Calculated properties

Y₅Fe₅In (Cmcm, orthorhombic) was studied in GGA-PBE, where its lattice constant a equals 4.306 Å, its lattice constant b equals 10.11 Å and its lattice constant c equals 20.81 Å.
Within GGA-PBEsol, chalcopyrite copper aluminum telluride is found to have a density of 5.334 g/cm³, a mean distance to the nearest neighbour of 2.574 Å, a lattice constant a of 6.001 Å, a lattice constant c of 11.95 Å and a mean distance from the Te site to its 4 nearest neighbours of 2.596 Å. In experiments on CuAlTe2 (I-42d), the density is 5.5 g/cm³ (chalcopyrite) and a = 5.976, c = 11.8 Å (chalcopyrite, 298 K).
YLuAl2O6 (P-3m1) was studied in GGA-PBE, where its hole mass (harmonic mean over directions) equals 1.198 m_e.
Within r2SCAN meta-GGA, perovskite KNiF3 (Pm-3m) (+1.6% biaxial strain in the (001) plane) (remark: doubtful) is found to have a lowest optical phonon at the zone centre (negative if imaginary) of 151.8 cm⁻¹.
Within RPBE, polar orthorhombic hafnium dioxide (Pca2₁, orthorhombic) ((001)-plane biaxial strain: -3.6%) is found to have an energy relative to the unstrained cell of 42.35 meV/atom and a mean in-plane stress, positive in tension of -17.11 GPa.
Within HSE06@PBE, 14H-carborundum is found to have a calculated smallest direct gap of 3.985 eV. As measured, SiC (3C, F-43m) has a smallest direct gap of 6.0 eV (298 K).
Within revPBE, KCO₂ (Pbam, orthorhombic) (shear strain of +3% between the [010] and [001] directions) is found to have an energy relative to the unstrained cell of 0.082 meV/atom and a shear stress of 0.059 GPa.
ordered PtS₀.₇₅SeTe₀.₂₅ (Pm, monoclinic) was studied in rev-vdW-DF2, where its lattice constant a equals 7.341 Å, its lattice constant b equals 3.681 Å, its lattice constant c equals 9.555 Å, its density equals 8.493 g/cm³, its mean distance to the nearest neighbour equals 2.388 Å and its β of the conventional cell equals 91.50 °.
InGaO₃ (Cm, monoclinic) ([010] axis strained uniaxially by -1.2%) was studied in GGA-PBE, where its hole mass (harmonic mean over directions) equals 3.994 m_e, its energy relative to the unstrained cell equals 1.030 meV/atom and its uniaxial stress, positive in tension equals -2.205 GPa.
Within GGA-PBE, SnGe7Si4 (Cm) is found to have a volume of 23.6 Å³/atom.
Within MACE-MPA-0 (machine-learned potential), Ti₅NbO₁₀ (Amm2, orthorhombic) (remark: without LO-TO splitting) is found to have a highest zone-center phonon frequency of 534 cm-1.
Within GGA-PBEsol, ordered ZrGe₀.₅Si₀.₅O₄ (I4̄, tetragonal) ([001] axis strained uniaxially by -1.2%) (remark: doubtful) is found to have a hole mass (harmonic mean over directions) of 1.465 m_e.
Within PBE+D3(BJ), Fe3SeTe2 (P4mm) (+1.5% uniaxial strain along [100]) is found to have a calculated band gap of 0.00 eV.
TiVO₄ (Cmmm, orthorhombic) was studied in WC, where its net magnetic moment equals 0.17 μB/atom.
Within GGA-PBEsol, NaInS2 (R-3m) is found to have a formation energy of -0.93 eV/atom.
Within revPBE, CdSnCu₂O₄ (C2, monoclinic) (remark: doubtful: it includes the strain energy of another functional's geometry) is found to have a formation energy of -0.57 eV/atom.
CsCl-type TiAu was studied in TPSS, where its density of states within about 0.2 eV of the Fermi level equals 1.043 states/eV per atom, its mean Fermi velocity equals 2.984 10⁵ m/s, its spin polarisation near the Fermi level equals 18.11 % and its largest spin moment on one atom equals 0.744 μB. Experimentally, TiAu (orthorhombic Pmma) has an ordered moment of 0.15 μB (for Ti, neutron diffraction).
Within GGA-PBEsol, Ba2ZrHfO6 (P4/mmm) is found to have a volume of 14.4 Å³/atom.
chromium disilicide (I4/mmm, tetragonal) was studied in GGA-PBEsol, where its formation energy equals -0.48 eV/atom. When CrSi2 (P6222) is measured, the formation enthalpy is -83.7 kJ/mol (298 K, Knudsen effusion mass spectrometry).
A freestanding sheet of ordered GeS₀.₅Se₀.₅ was studied in GGA-PBEsol, where its lattice constant a equals 3.849 Å, its lattice constant b equals 4.043 Å, its mean distance to the nearest neighbour equals 2.443 Å and its height between the outermost atoms equals 2.492 Å.
Within GGA-PBE, ordered SnSe₀.₅Te₀.₅ (R3̄m, rhombohedral) (under 6 GPa pressure) is found to have a lowest optical phonon at the zone centre (negative if imaginary) of 62.61 cm⁻¹.
Within revPBE, orthorhombic perovskite potassium niobium oxide (under biaxial strain of -2.25% in the (100) plane, other dimensions fixed) (remark: doubtful: it includes the strain energy of another functional's geometry) is found to have an energy relative to the unstrained cell of 44.16 meV/atom.
Within GGA-PBE, calcium carbonate (Pnma, orthorhombic) ((001)-plane biaxial strain: +0.8%) is found to have an energy relative to the unstrained cell of 0.355 meV/atom and a mean in-plane stress, positive in tension of 0.660 GPa.
Within rev-vdW-DF2, litharge (lead monoxide) (under biaxial strain of +2.25% in the (001) plane, other dimensions fixed) is found to have a lowest optical phonon at the zone centre (negative if imaginary) of 79.07 cm⁻¹.
Within PET-OMat-S (machine-learned potential), InAl3O6 (Cm) (-0.75% biaxial strain in the (100) plane) is found to have a volume of 10.8 Å³/atom.
Within GGA-PBEsol, cadmium(II) selenide (P6₃/mmc, hexagonal) is found to have a bulk modulus of 70 GPa. Measurements on CdSe (P63mc) find a bulk modulus of 55 GPa.
Pb2ZrSnO6 (Fm-3m) was studied in rSCAN, where its mean electron effective mass equals 0.30 m_e.
cubic lead zirconium oxide (Pm3̄m, cubic) (under 4 GPa pressure) was studied in GGA-PBEsol, where its volume equals 13.9 Å³/atom. When PbZrO3 (Pbam) at ambient pressure is measured, the volume is 14.27 Å³/atom (100 K, diffraction).
Within GGA-PBE, Mg4MnCdTl (P-1) is found to have a largest spin moment on one atom of 3.770 μB.
Within DFT-LDA, ordered Ge₀.₅Si₀.₅O₂ (Cc, monoclinic) (remark: doubtful: it includes the strain energy of another functional's geometry) is found to have a formation energy of -2.40 eV/atom.
A freestanding sheet of silver(I) bromide was studied in HSE06 hybrid DFT, where its ionization energy equals 7.16 eV.
ZrTiN₂O (Cm, monoclinic) ([100] axis strained uniaxially by +1.6%) was studied in GGA-PBEsol, where its longest distance from Zr to its first shell of neighbours equals 2.545 Å and its mean transverse strain equals -0.578 %.